Calculations on B2 cobalt aluminide (-0.5% (001) biaxial strain) with DFT-PBEsol yield a phonon-limited in-plane resistivity ρ_ab at room temperature of 3.792 uOhm cm, a phonon-limited resistivity along the c axis at room temperature of 3.687 uOhm cm, a λ_ep of 0.064 and a mean free path of electrons at room temperature of 64.40 nm. Experiment gives unstrained CoAl (Pm-3m) a resistivity of 14 μΩ cm (295 K). Experiment gives unstrained CoAl (Pm-3m) a resistivity of 16.6 μΩ cm. Calculations on hcp rhenium (P6_3/mmc) (external pressure of 2 GPa) with PET-OMAD-S (machine-learned potential) yield an arithmetic mean of the Voigt and Reuss shear moduli of 134.2 GPa, an isotropic Young's modulus in the Voigt–Reuss–Hill (VRH) scheme of 355.2 GPa, an elastic tensor component C11 of 515.7 GPa, an elastic tensor component C12 of 253.1 GPa, an elastic tensor component C13 of 242.0 GPa and an elastic tensor component C33 of 515.1 GPa. Measurements on Re (P63/mmc) at ambient pressure find a shear modulus of 180 GPa (polycrystal), a Young's modulus of 462 GPa (298 K) and a C13 of 206 GPa (single crystal, 298 K). Measurements on Re (hexagonal, P63/mmc) at ambient pressure find a C11 of 644.5 GPa (single crystal, 293 K, ultrasonic), a C12 of 277 GPa (single crystal, 293 K, ultrasonic) and a C33 of 683 GPa (single crystal, 298 K).